Calculated properties

When Mg2GeO4 (Pnma) is measured, the transverse speed of sound is 4.22 km/s (polycrystal, 98.3% dense, 293 K, ultrasonic). When Mg2GeO4 (olivine structure, Pnma) is measured, the longitudinal speed of sound is 7.4 km/s (polycrystal, bulk density 3.97 g/cm3). With PBEsol0, we obtain for Mg2GeO4 in P-3m1 an elastic stiffness coefficient c44 of 70.42 GPa, a max. Γ phonon freq. (computed cell) of 827.4 1/cm, an isotropic Poisson ratio (VRH) of 0.264, a polycrystalline longitudinal elastic wave velocity vl of 7.271 km s⁻¹, a transverse wave speed cT in a polycrystalline solid of 4.120 km s⁻¹ and a Debye temperature from elastic constants of 617.9 K.